Calculated properties

Q: What does BEEF-vdW give for the bismuth nitride Bi2N (space group #141)?
A: The cell volume per atom is 22.4 Å^3/atom.

Task: estimate the AM05 result for tetragonal lead titanate (space group #99) (-3.6% [100] uniaxial strain).
Answer: cell volume per atom 13.2 Å^3/atom
In experiments on unstrained PbTiO3 (P4mm), the volume is 12.62 Å³/atom (298 K, diffraction).

Task: estimate the HSE06 hybrid DFT result for TiTe (space group I41md).
Answer: cell volume per atom 20.6 Å^3/atom
In the lab, TiTe (P63/mmc) shows a volume of 20.34 Å³/atom (diffraction).

Task: estimate the GGA-PBEsol result for Mo2Cu3Ni intermetallic (space group #187).
Answer: cell volume per atom 12.8 Å^3/atom

Q: What does rVV10 give for stibnite antimony trisulfide (space group #62) ((001)-plane biaxial strain: +4.5%)?
A: The cell volume per atom is 26.9 Å^3/atom.
In experiments on unstrained Sb2S3 (Pnma), the volume is 24.37 Å³/atom (diffraction).

Task: estimate the PET-OMat-S (machine-learned potential) result for CaNiCu intermetallic (space group #74).
Answer: cell volume per atom 16.3 Å^3/atom

Q: What does GGA-PBEsol give for HfTi2SiO8 (space group Cmm2) (at 1.5 GPa)?
A: The cell volume per atom is 10.1 Å^3/atom.

Q: What does MACE-MPA-0+D3(BJ) (machine-learned potential) give for AlSe (aluminum monoselenide) (space group #160)?
A: The cell volume per atom is 24.5 Å^3/atom.